Calculated properties

SrMgO2 [No. 152] by DSH → theoretical direct gap Eg,dir 6.748 eV
Li2MgZn [No. 225] by vdW-DF-cx → heat of formation -0.1 eV/atom
CaAuLi [No. 44], keeping the CaAuAg lattice by HSE06 → theoretical energy band gap 0.0 eV [experiment: unstrained CaAuLi (Pnma): band gap = 0 eV (metallic, no gap)]
CsAgCdO2 [No. 12] by WC → hole effective mass mh* harmonically averaged over directions 1.475 m_e